Calculations on BeMo₃ (Cmcm) with r²SCAN yield a shear modulus of 135 GPa and a Young's modulus of 344 GPa. Calculations on CTa (P6₃/mmc) (compare: structure) with GGA-PBE yield a volume in PBE of 11.38 Å³ per atom and a formation energy in PBE of -0.543 eV per atom. When CTa (Fm-3m) is measured, the volume is 11.04 Å³/atom (diffraction) and the formation enthalpy is -142 kJ/mol (298 K). Calculations on C₂Li₂O₄ (P1̄) with r²SCAN yield a formation energy of -1.71 eV per atom. As measured, C2Li2O4 (P21/c) has a formation enthalpy of -1375 kJ/mol (powder, 298.15 K, solution calorimetry). Calculations on H₄I₅NSn₂ (P31m) with HSE yield a theoretical band gap of 1.83 eV. Calculations on EuIrC2 (Amm2) with r²SCAN (remark: the magnetic order is undecided) yield a largest atomic moment of 6.59 μB, a magnetisation of 0.00 T, a size of the spin polarisation at Fermi level of 0.0 % and a lead of parallel spins over the best other order of -1 meV per magnetic atom. With DD-r2SCANH with spin-orbit coupling, we obtain for Li₂O₄SiZn (Pmn2₁) a theoretical band gap of 7.97 eV. With r²SCAN, we obtain for C₂EuO₆Sr (P3m1) a density of 4.62 g/cm³, an energy above competing phases of 35 meV/atom and a cohesive energy of 6.02 eV/atom. Calculations on GaH₂Rb (Pnma) with HSE yield a magnetic moment of 0.00 μB per atom. Calculations on Ca4Co3O9 (P1) with r2SCAN+U yield a density of 4.42 g/cm³ and an energy above competing phases of 70 meV/atom. Calculations on Ni₂SiZr (P6₃/mmc) with r2SCAN+rVV10 yield a volume of 13.6 Å³ per atom. Calculations on CaIrNi (P4₁22) with r²SCAN yield a volume of 16.4 Å³ per atom. With HSE, we obtain for Cl₃La₂N (Ibam) a theoretical band gap of 4.47 eV. Calculations on Li₄Mn₃Ni₃O₁₀ (P1̄) with r2SCAN+rVV10 yield a magnetic moment of 0.00 μB per atom. With GGA-PBE, we obtain for PrGa2 (P6/mmm) (no spin) a formation energy of -0.69 eV per atom. In experiments on PrGa2 (P6/mmm), the formation enthalpy is -207.9 kJ/mol (high-temperature direct synthesis calorimetry). With r2SCAN+rVV10, we obtain for Cl₆HgRe (C2) a formation energy of -0.89 eV per atom. Calculations on F₅H₃K₂ (C2) with r²SCAN yield a density of 2.32 g/cm³, an energy above competing phases of 17 meV/atom and a cohesive energy of 3.59 eV/atom.